{"compound": "hexagonal Ti₅Si₃", "method": "vdW-DF2", "bulk modulus K [GPa]": 123, "experiment": "bulk modulus 140 GPa (single crystal, Hill average of elastic constants measured by resonance)"}